DFT results

PET-OMat-S (machine-learned potential) gives MoGe2C3 (P3m1) a cell volume per atom of 12.5 Å3/atom.
MACE-MPA-0 (machine-learned potential) predicts that Eu2FeH6 (Fm-3m) (+0.5% biaxial strain in the (001) plane) has a cell volume per atom of 10.6 Å3/atom.
HSE06 predicts that orthorhombic scandium indium nitride Sc4InN5 (Immm, no. 71) has a cell volume per atom of 11.5 Å3/atom.
PET-OMat-S (machine-learned potential) gives hexagonal palladium silicide Pd2Si3 (P6_3/mmc, no. 194) (uniaxial [0001] strain of -1.2%) a cell volume per atom of 16.1 Å3/atom.
PBEsol predicts that GaP (I4/m) (at 1 GPa) has a cell volume per atom of 17.5 Å3/atom. When GaP (F-43m) at ambient pressure is measured, the volume is 20.24 Å³/atom (diffraction).
MACE-MPA-0+D3(BJ) (machine-learned potential) gives Sn2O3 (C2/m) (+1% biaxial strain in the (001) plane) a cell volume per atom of 15.2 Å3/atom.
optB88-vdW predicts that wurtzite ZnO (P63mc) (+1% uniaxial strain along [1-100]) has a cell volume per atom of 12.1 Å3/atom. Experiment gives unstrained ZnO (P63mc) a volume of 11.90 Å³/atom (298 K, diffraction).
r2SCAN+D3(BJ)-ATM predicts that monoclinic magnesium cadmium oxide Mg3Cd2O5 (C2/m, no. 12) has a cell volume per atom of 10.8 Å3/atom.
PBEsol gives tetragonal IrPtRu2Ni4Si4 (I4mm, no. 107) a cell volume per atom of 12.2 Å3/atom.
PET-OMat-S (machine-learned potential) gives orthorhombic AlBN2 (Pmc2_1, no. 26) (pressure: 6 GPa) a cell volume per atom of 8.0 Å3/atom.
PET-OMat-S (machine-learned potential) gives orthorhombic TiIr intermetallic (Cmcm, no. 63) a cell volume per atom of 15.1 Å3/atom. Experiment gives TiIr (P4/mmm) a volume of 14.74 Å³/atom (diffraction).
PBEsol gives rhombohedral NiY2GeO6 (R-3, no. 148) a cell volume per atom of 10.8 Å3/atom.
PBEsol predicts that monoclinic Rb3Bi3Te2SSe3 (Cm, no. 8) has a cell volume per atom of 32.9 Å3/atom.
r2SCAN predicts that tetragonal nickel carbide Ni2C (I4/mcm, no. 140) (pressure: 8 GPa) has a cell volume per atom of 8.4 Å3/atom.
r2SCAN predicts that trigonal magnesium cadmium zinc telluride Mg2CdZn3Te6 (P3m1, no. 156) (+1.6% (0001) biaxial strain) has a cell volume per atom of 32.0 Å3/atom.
r2SCAN+rVV10 predicts that orthorhombic GeS (Pnma, no. 62) has a cell volume per atom of 21.1 Å3/atom. As measured, it has a volume of 20.54 Å³/atom (diffraction).